Computed values

Crystal & Symmetry & System & Method & Result & experimental value \\
\hline
PbCdTe2 & R-3m & - & PBE & unit-cell edge length a 4.493 Å; unit-cell parameter c 21.92 Å & - \\
Y₂GeSiO₇ & Cm, no. 8 & Cl_O (site 1 of 5), site fraction 1/21 & PBE & unit-cell edge length a 7.074 Å; lattice parameter b 9.292 Å; unit-cell parameter c 4.921 Å; average distance from the dopant atom to the nearest neighboring atom 2.547 Å; volumetric strain based on volume per atom 2.594 % & - \\
TiHfC₂ & C2/m, no. 12 & - & PBEsol & unit-cell edge length a 10.46 Å; lattice parameter b 3.161 Å; unit-cell parameter c 5.461 Å; angle β between the conventional lattice vectors a and c 99.90 ° & - \\
Pb3ZrTi2O9 & Cm & - & LDA & unit-cell edge length a 9.914 Å; lattice parameter b 5.568 Å; unit-cell parameter c 6.895 Å & - \\
Ti₆BSi₂ & P6̄2m, no. 189 & - & PBE & unit-cell edge length a 6.789 Å; unit-cell parameter c 3.315 Å; ρ 4.445 g cm⁻³; avg. NN distance rNN 2.503 Å; average nearest-neighbor distance around B (CN = 6) 2.318 Å & a = 6.801, c = 3.338 Å (diffraction) \\
CaLi₂GeSO₃ & Cm, no. 8 & Sb_Ge, site fraction 1/4 & PBEsol & unit-cell edge length a 6.965 Å; lattice parameter b 7.065 Å; unit-cell parameter c 5.333 Å; mean dopant-site bond length (CN = 3) 1.973 Å; volumetric strain based on volume per atom 3.475 % & - \\
GaInSe₃ & R32, no. 155 & Al_Ga, site fraction 1/6 & r2SCAN & unit-cell edge length a 6.724 Å; unit-cell parameter c 18.08 Å; mean dopant-site bond length (CN = 6) 2.588 Å; volumetric strain based on volume per atom -0.393 % & - \\
NbHfC₂ & R3̄m, no. 166 & B_C, site fraction 1/14 & PBE & unit-cell edge length a 3.227 Å; unit-cell parameter c 15.87 Å; mean dopant-site bond length (CN = 6) 2.310 Å; volumetric strain based on volume per atom 0.674 % & - \\